formula; space group; case; functional; result; experiment
Sc2Ni2Si; Immm; -1.5% biaxial strain in the (001) plane; DFT (r2SCAN); lowest optical-branch frequency at the BZ center (negative for an imaginary mode) 163.9 cm^-1; -
beta-MoB2; R-3m; -; PET-MAD-S 1.6 (machine-learned potential); lowest optical-branch frequency at the BZ center (negative for an imaginary mode) 182.4 cm^-1; -
ordered In₀.₅Ga₀.₅As₀.₂₅Sb₀.₇₅; #115; at the lattice parameters of In₂Al₂AsSb₃; HSEsol; lowest optical-branch frequency at the BZ center (negative for an imaginary mode) 46.19 cm^-1; -
SrPb5Te6; C2/m; at 4.5 GPa; DFT (r2SCAN); lowest optical-branch frequency at the BZ center (negative for an imaginary mode) 36.81 cm^-1; -
Al₄Rh; #166; -; DFT (PBEsol); lowest optical-branch frequency at the BZ center (negative for an imaginary mode) 95.06 cm^-1; -
CoGaLa₂O₆; #148; -; DFT (PBEsol); lowest optical-branch frequency at the BZ center (negative for an imaginary mode) 56.90 cm^-1; -
Co₂Si₃V; #115; -; DFT (r2SCAN); lowest optical-branch frequency at the BZ center (negative for an imaginary mode) 220.4 cm^-1; -
Ag₂MgS₄Si; #121; at a pressure of 4 GPa; DFT (PBEsol); "lowest optical-branch frequency at the BZ center (negative for an imaginary mode) 34.11 cm^-1; direction-averaged optical dielectric constant 6.186; polarization-averaged long-wavelength refractive index 2.487; birefringence n∥ − n⊥ relative to the optic axis 0.146"; -
CuGaMg₂Se₄; #121; uniaxial strain ∥ [110]: +2.4%; DFT (PBEsol); lowest optical-branch frequency at the BZ center (negative for an imaginary mode) 61.56 cm^-1; -
ε-FeSi; P213; -; MACE-MPA-0 (machine-learned potential); lowest optical-branch frequency at the BZ center (negative for an imaginary mode) 181.1 cm^-1; -
In₂NP; #156; at a pressure of 1.5 GPa; DFT (r2SCAN); lowest optical-branch frequency at the BZ center (negative for an imaginary mode) 31.34 cm^-1; -
BeZn3Te4; I-42m; +1% biaxial strain in the (001) plane; DFT (r2SCAN); "lowest optical-branch frequency at the BZ center (negative for an imaginary mode) 64.53 cm^-1; direction-averaged optical dielectric constant 7.611; polarization-averaged long-wavelength refractive index 2.759; birefringence n∥ − n⊥ relative to the optic axis -0.031"; -
scheelite-type calcium tungstate; -; uniaxial strain ∥ [001]: +3%; DFT (r2SCAN); lowest optical-branch frequency at the BZ center (negative for an imaginary mode) 78.67 cm^-1; -
AgCu2I4; P-42m; +1.2% biaxial strain in the (001) plane; DFT (PBEsol); lowest optical-branch frequency at the BZ center (negative for an imaginary mode) 44.62 cm^-1; -
MgRhSb; #216; -; HISS; lowest optical-branch frequency at the BZ center (negative for an imaginary mode) 172.8 cm^-1; -
LaRh₂Zn₃; #191; uniaxial strain ∥ [1-100]: -1%; PET-MAD-S 1.6 (machine-learned potential); lowest optical-branch frequency at the BZ center (negative for an imaginary mode) 87.83 cm^-1; -
ZnTe; P6422; -; DFT-LDA; lowest optical-branch frequency at the BZ center (negative for an imaginary mode) 45.79 cm^-1; -
hexagonal GST-147; #164; uniaxial strain ∥ [1-100]: +2.4%; rVV10; lowest optical-branch frequency at the BZ center (negative for an imaginary mode) -43.44 cm^-1; -
ε-InSe; P-6m2; at 4 GPa; rev-vdW-DF2; "lowest optical-branch frequency at the BZ center (negative for an imaginary mode) 30.69 cm^-1; orientation-averaged phonon thermal conductivity at 300 K 5.293 W/(m K); in-plane (⊥ c) lattice thermal conductivity at 300 K 6.079 W/(m K); c-axis component of the lattice thermal conductivity tensor at 300 K 3.720 W/(m K); isotopically pure lattice thermal conductivity κ_pure at 300 K, averaged over x, y and z 5.371 W/(m K)"; "InSe (R3m) at ambient pressure: thermal conductivity = 0.76 W/(m K) (along c, 295 K, time-domain thermoreflectance); InSe (γ, R3m) at ambient pressure: thermal conductivity = 10.42 W/(m K) (in the basal plane)"
IrLuSi₃; #107; -; hybrid DFT (HSE06); lowest optical-branch frequency at the BZ center (negative for an imaginary mode) 86.15 cm^-1; -
CuHfP; #187; -; DFT (PBEsol); lowest optical-branch frequency at the BZ center (negative for an imaginary mode) 127.1 cm^-1; -
GaInO₃ II; -; +2.25% shear, axes [0001] and [11-20]; DFT (r2SCAN); "lowest optical-branch frequency at the BZ center (negative for an imaginary mode) 86.50 cm^-1; direction-averaged optical dielectric constant 4.096; polarization-averaged long-wavelength refractive index 2.024"; -
HgPb₂Sn₃Te₆; #8; -; SevenNet-l3i5 (machine-learned potential); lowest optical-branch frequency at the BZ center (negative for an imaginary mode) 21.12 cm^-1; -
BeSe₃TeZn₃; #160; -; PET-MAD-S 1.6 (machine-learned potential); lowest optical-branch frequency at the BZ center (negative for an imaginary mode) 43.62 cm^-1; -